First-principles data

- Ta2Cr3Fe (R-3m): r²SCAN theoretical Eg 0.00 eV
- NiLi2KO2 (I4/mmm, tetragonal): r²SCAN (remark: doubtful: the average over energy may be far from the value at the Fermi level itself, and can even change the other way) mean density of states in a window of roughly ±0.4 eV centred on EF 0.437 states/eV per atom
- B1 indium(III) arsenide: PBEsol+D3(BJ) theoretical Eg 0.00 eV [measured: InAs (phase not stated): band gap 0.36 eV (300 K, thermal band gap)]
- Mo3Ni2O8 (P63mc, hexagonal): r²SCAN maximum atom-resolved spin moment 1.666 Bohr magnetons [measured: ordered moment 1.1 μB (hexagonal, polar honeycomb M2Mo3O8 type, single crystal, for Ni, 2 K, single-crystal neutron diffraction)]
- Ga2SiSe(110) surface (I-42d, tetragonal), d_slab = 4.0 Å: optPBE-vdW (remark: doubtful: it includes the strain energy of another functional's geometry) surface energy σ 0.58 J/m²
- Na6H2ClF3 (Cm, monoclinic): HSEsol theoretical Eg 4.66 eV
- monazite-type calcium selenate, neutral lithium interstitial, 24 atoms/cell: AM05 theoretical widest band gap in the vicinity of the Fermi level 1.347 eV, theoretical E_gap (HOMO-LUMO) 0.589 eV
- Al3Ga4Ag (P-1, triclinic), neutral aluminum monovacancy (12-fold site), 32 atoms/cell: rVV10 mean density of states in a window of roughly ±0.4 eV centred on EF 0.395 states/eV per atom